{"formula": "mitrofanovite Pt3Te4", "sg": "R-3m", "case": "Ag substituting for Pt (next to 3 Pt and 3 Te), 1 in 12", "xc": "DFT (r2SCAN)", "lattice parameter a [Å]": 4.023, "c lattice constant [Å]": 36.98, "average bond length at the dopant site (6 nearest neighbors) [Å]": 2.761, "relative variation of the volume per atom [%]": 0.787}
{"formula": "HfZnZr4", "sg": "P4/mmm, No. 123", "case": "(1 1 0) surface, 8.9 Å film", "xc": "DFT (r2SCAN)", "WF [eV]": 4.0}
{"formula": "ErSiTi", "sg": "P4/nmm, No. 129", "case": "(1 0 0) surface, 4.0 Å film", "xc": "DFT (r2SCAN)", "remark": "doubtful", "specific surface energy [J m⁻²]": 1.2}
{"formula": "Mg5Rh4Ga2", "sg": "P-1", "xc": "DFT (r2SCAN)", "atomic volume [A^3/atom]": 16}
{"formula": "Cu2HoIn", "sg": "Fm-3m, No. 225", "xc": "MACE-MPA-0 (machine-learned potential)", "formation energy per atom [eV per atom]": -0.3}
{"formula": "TiZn6", "sg": "R-3m, No. 166", "case": "(0001) surface, 6.9 Å film", "xc": "BEEF-vdW", "electronic density of states near the Fermi level (within about 0.2 eV) [states/eV per atom]": 0.613}
{"formula": "Rb3NaRu2O8", "sg": "P-3m1", "case": "neutral Ru vacancy, 42-atom cell, from the pure elements", "xc": "DFT (PBEsol)", "ΔEf [eV]": 9.9}
{"formula": "ordered Mg0.4Cd0.6Te", "sg": "Imm2, No. 44", "measured": "Mg0.4Cd0.6Te (alloy, F-43m): band gap 2.35 eV (film, 5 K)", "xc": "DFT (r2SCAN)", "calculated Eg^dir [eV]": 1.844}
{"formula": "Fe13Ga9", "sg": "C2/m", "case": "neutral Fe vacancy (site 5 of 6), 44-atom cell, Fe-rich", "xc": "MACE-MPA-0 (machine-learned potential)", "ΔEf [eV]": 0.5}
{"formula": "AlMg3Zn8", "sg": "Cm, No. 8", "case": "Al_Zn× center (site 2 of 4), 36-atom cell", "xc": "DFT (LDA)", "electronic density of states near the Fermi level (within about 0.4 eV) [states/eV per atom]": 0.292}
{"formula": "BrH3O", "sg": "R3m, No. 160", "case": "two-dimensional structure, 3 layers", "xc": "TASK", "remark": "doubtful", "VBM depth below vacuum [eV]": 8.1}
{"formula": "Al2CaO4", "sg": "P21/m, No. 11", "xc": "DFT (LDA)", "calculated max. energy gap near EF [eV]": 4.977, "calculated occupied-unoccupied gap [eV]": 4.977}